With PBE0@PBE, we obtain for cesium germanium iodide [P4/mbm] (same cell size and shape as CsSnI3) a calculated smallest direct gap of 2.145 eV. In experiments on unstrained CsGeI3 (R3m), the band gap is 1.6 eV.
With WC, we obtain for spinel zinc aluminum selenide a calculated smallest direct gap of 1.547 eV. As measured, ZnAl2Se4 (I-4) has a band gap of 3.52 eV (13 K, optical energy gap).
Calculations on Al12CuRu [Amm2] (under 10 GPa pressure) with DFT (PBEsol) (remark: without LO-TO splitting) yield a highest phonon wavenumber at q = 0 (without LO–TO splitting) of 478 cm^-1.
Calculations on Pd3Zr2Ba2O8 [I4/mmm] with DFT (LDA) (remark: doubtful: it includes the strain energy of another functional's geometry) yield a ΔH_f of -2.02 eV/atom.
Calculations on NiMnF4 [Cmmm] with DFT (PBEsol) (remark: doubtful) yield an electron effective mass m* of 2.42 m₀.
With rigid-ion Morse (force field), we obtain for Ba2TiSnO6 [P4/mmm] (+1.5% uniaxial strain along [100], other dimensions held) a strain energy of 2.207 meV/atom and a uniaxial stress σ (positive in tension) of 3.422 GPa.
With DFT (PBEsol), we obtain for lanthanum yttrium oxide [P-3m1] (+1.5% (0001) biaxial strain) a cell volume per atom of 14.8 Å3/atom.
Calculations on ordered VW0.5Mo0.5Te4 [P3m1] (+0.5% (0001) biaxial strain) with rev-vdW-DF2 yield an a-axis lattice constant of 3.576 Å, a c of 27.51 Å, a crystal density of 7.643 g/cc, a mean NN distance of 2.721 Å, a shortest W–X distance (X in the first shell) of 2.743 Å and a longest W–neighbour distance in the first coordination sphere of 2.744 Å.
Calculations on Li2HfF6 [P-31m] with DFT (PBEsol) yield a cell volume per atom of 10.9 Å3/atom. When it is measured, the volume is 11.06 Å³/atom (293 K, diffraction).
With DFT (LDA), we obtain for HfZrN2 [P-6m2] a ΔH_f of -2.15 eV/atom.
With PBE0@PBE, we obtain for ordered WSe0.5Te1.5 [P-6m2] (P3m1-ordered, unlike-pair fraction 0%) a calculated energy gap of 1.40 eV.
Calculations on Li2Sn5 [P4/mbm] with DFT (PBE) (remark: doubtful: the k-mesh, or the interpolation on it, may be too coarse) yield a DOS within ~0.4 eV of E_F of 0.341 states/eV per atom.
Calculations on wurtzite CdSe [P63mc] (+0.5% uniaxial strain along [0001]) with Stillinger-Weber (force field) yield a lowest optical-branch frequency at the BZ center (negative for an imaginary mode) of 73.67 cm^-1.
Calculations on theta-TaN [P-6m2] (+1.5% biaxial strain in the (0001) plane) with DFT (PBE) yield a strain component in the direction normal to (0001) of -0.512 %.
Calculations on V2NbHfO8 [C2/m] with MACE-MPA-0 (machine-learned potential) (remark: without LO-TO splitting) yield a highest phonon wavenumber at q = 0 (without LO–TO splitting) of 670 cm^-1.
With DFT (PBE), we obtain for platinum a bulk modulus B of 253 GPa. Measurements on it find a bulk modulus of 278 GPa (compressibility).
With rev-vdW-DF2, we obtain for MoSbI [P-6m2] a ΔH_f of 0.18 eV/atom.
Calculations on Sn2Si2CGe3 [R3m] (under 3 GPa pressure) with DFT (r2SCAN) yield a cell volume per atom of 21.2 Å3/atom.
Calculations on a sheet of YTe2I2 with HSE06@PBE yield a calculated smallest direct gap of 1.808 eV.
With GFN1-xTB (tight binding), we obtain for β-silicon nitride (+1% [1-100] uniaxial strain) a calculated energy gap of 4.79 eV. Experimentally, unstrained Si3N4 (amorphous) has a band gap of 5.0 eV (stoichiometric).
Calculations on Cr2Li6O7 [P21/c] with DFT (r2SCAN) yield a net magnetization of 0.00 μB per atom.
Calculations on MoSeTe [P-6m2] (+3.6% (0001) biaxial strain) with GW (G₀W₀@LDA) (remark: doubtful: the step to a band edge, which was taken from another method's bands, may not hold here) yield a calculated energy gap of 0.17 eV.
Calculations on NbVO4 [I41md] (FM spin arrangement) with DFT (PBEsol) yield a ΔH_f of -2.56 eV/atom.
With DFT (PBE), we obtain for Bi2Mn2O3Se2 [I4/mmm] (+3% uniaxial strain along [100], other dimensions held) (remark: not the ground state) a DOS within ~0.2 eV of E_F of 0.295 states/eV per atom, a degree of spin polarisation around E_F of 6.77 %, a maximum spin magnetic moment on a single atom of 3.613 Bohr magnetons, a strain energy of 6.452 meV/atom and a uniaxial stress σ (positive in tension) of 3.746 GPa.